Compound & Symmetry & Method & Remark & Result & observed \\
\hline
triclinic Pu$_{3}$MgK$_{2}$O$_{12}$ & P$\bar{1}$ & r2SCAN meta-GGA & - & calculated smallest direct gap 0.93 eV; calculated E$_{g}$ (with SOC) 0.67 eV & - \\
Cu3NbTeSe3 & R3m & HSE06 hybrid DFT & - & calculated smallest direct gap 2.50 eV; calculated E$_{g}$ (with SOC) 1.82 eV; calculated minimum direct band gap with spin-orbit coupling 2.48 eV & - \\
trigonal TcFe$_{2}$Ba$_{3}$O$_{9}$ & P$\bar{3}$m1 & HSE06 hybrid DFT & - & calculated smallest direct gap 1.33 eV & - \\
trigonal Cd$_{2}$MgP$_{2}$ & P$\bar{3}$m1 & HSE06 hybrid DFT & - & calculated smallest direct gap 1.19 eV; calculated E$_{g}$ (with SOC) 0.94 eV & - \\
Li2ZrF6 & P21/c & HSE06 hybrid DFT & - & calculated smallest direct gap 8.66 eV; calculated E$_{g}$ (with SOC) 8.60 eV & - \\
monoclinic UK$_{2}$Br$_{2}$Cl$_{4}$ & C2/m & HSE06 hybrid DFT & - & calculated smallest direct gap 3.19 eV & - \\
ScB3O6 & C2 & HSE06 hybrid DFT & - & calculated smallest direct gap 6.52 eV; calculated E$_{g}$ (with SOC) 6.21 eV & - \\
monoclinic C$_{16}$H$_{15}$NOS & Cc & HSE06 hybrid DFT & - & calculated smallest direct gap 4.65 eV; calculated E$_{g}$ (with SOC) 4.62 eV & - \\
hexagonal InFeLa$_{3}$S$_{7}$ & P6$_{3}$ & HSE06 hybrid DFT & - & calculated smallest direct gap 2.93 eV & - \\
monoclinic SnCs$_{3}$Cl$_{6}$ & P2$_{1}$/c & r2SCAN+rVV10 & - & calculated smallest direct gap 0.49 eV; calculated E$_{g}$ (with SOC) 0.47 eV & - \\
Li4Ca3Ge2N6 & C2/m & HSE06 hybrid DFT & - & calculated smallest direct gap 3.93 eV; calculated E$_{g}$ (with SOC) 3.82 eV & - \\
trirutile-type MnSb$_{2}$O$_{6}$ & - & r2SCAN+U & - & calculated smallest direct gap 0.14 eV; calculated E$_{g}$ (with SOC) 0.15 eV & MnSb2O6 (P321): band gap 1.78 eV (nanostructure, photoacoustic spectroscopy) \\
triclinic C$_{5}$H$_{6}$N$_{2}$O$_{5}$ & P$\bar{1}$ & HSE06 hybrid DFT & - & calculated smallest direct gap 3.69 eV; calculated E$_{g}$ (with SOC) 3.53 eV & - \\
Ba3U2VS9 & P-3m1 & HSE06 hybrid DFT & - & calculated smallest direct gap 1.48 eV & - \\
orthorhombic Zn$_{2}$NBr & Pna2$_{1}$ & HSE06 hybrid DFT & - & calculated smallest direct gap 3.38 eV; calculated E$_{g}$ (with SOC) 3.35 eV & band gap 3.28 eV \\
trigonal GdHICl & P$\bar{3}$m1 & HSE06 hybrid DFT & - & calculated smallest direct gap 4.31 eV; calculated E$_{g}$ (with SOC) 3.84 eV & - \\
orthorhombic ZrPdKF$_{7}$ & Pnna & HSE06 hybrid DFT & - & calculated smallest direct gap 4.05 eV & - \\
triclinic VCrO$_{3}$ & P1 & HSE06 hybrid DFT & - & calculated smallest direct gap 2.15 eV & - \\
tetragonal CoSr$_{2}$SbO$_{6}$ & I4/mmm & HSE06 hybrid DFT & - & calculated smallest direct gap 2.92 eV; calculated E$_{g}$ (with SOC) 2.77 eV & - \\
trigonal SnBiCsBr$_{6}$ & P312 & HSE06 hybrid DFT & - & calculated smallest direct gap 3.34 eV; calculated E$_{g}$ (with SOC) 2.37 eV; calculated minimum direct band gap with spin-orbit coupling 2.37 eV & - \\
triclinic CuMn$_{2}$P$_{3}$O$_{12}$ & P$\bar{1}$ & HSE06 hybrid DFT & - & calculated smallest direct gap 2.60 eV & - \\
K2Rh2USe6 & C2/m & HSE06 hybrid DFT & - & calculated smallest direct gap 1.70 eV & - \\
cubic Au$_{2}$S & Pn$\bar{3}$m & HSE06 hybrid DFT & - & calculated smallest direct gap 2.89 eV; calculated E$_{g}$ (with SOC) 2.44 eV; calculated minimum direct band gap with spin-orbit coupling 2.44 eV & - \\
monoclinic PdLi$_{4}$GeO$_{6}$ & C2 & HSE06 hybrid DFT & - & calculated smallest direct gap 3.95 eV; calculated E$_{g}$ (with SOC) 3.71 eV & - \\
cubic HgFrF$_{3}$ & Pm$\bar{3}$m & HSE06 hybrid DFT & - & calculated smallest direct gap 4.40 eV; calculated E$_{g}$ (with SOC) 2.25 eV; calculated minimum direct band gap with spin-orbit coupling 3.88 eV & - \\
tetragonal NaPmSe$_{2}$O$_{8}$ & I$\bar{4}$m2 & r2SCAN meta-GGA & 4f levels left out & calculated smallest direct gap 4.46 eV & - \\
FrHBr2 & C2/c & HSE06 hybrid DFT & - & calculated smallest direct gap 5.58 eV; calculated E$_{g}$ (with SOC) 5.41 eV; calculated minimum direct band gap with spin-orbit coupling 5.41 eV & - \\
Al5P3S3 & Pmm2 & r2SCAN meta-GGA & - & calculated smallest direct gap 2.01 eV & - \\
rhombohedral TiZr$_{3}$S$_{8}$ & R$\bar{3}$m & HSE06 hybrid DFT & - & calculated smallest direct gap 1.32 eV; calculated E$_{g}$ (with SOC) 1.29 eV & - \\
orthorhombic HgCs$_{3}$Cl$_{5}$ & Pnma & HSE06 hybrid DFT & - & calculated smallest direct gap 4.25 eV; calculated E$_{g}$ (with SOC) 4.23 eV; calculated minimum direct band gap with spin-orbit coupling 4.23 eV & - \\
orthorhombic PaPdKTe$_{3}$ & Cmcm & HSE06 hybrid DFT & - & calculated smallest direct gap 1.22 eV; calculated E$_{g}$ (with SOC) 0.91 eV; calculated minimum direct band gap with spin-orbit coupling 1.09 eV & - \\
orthorhombic NbAg$_{3}$Cl$_{8}$ & C222 & r2SCAN+rVV10 & - & calculated smallest direct gap 1.24 eV & - \\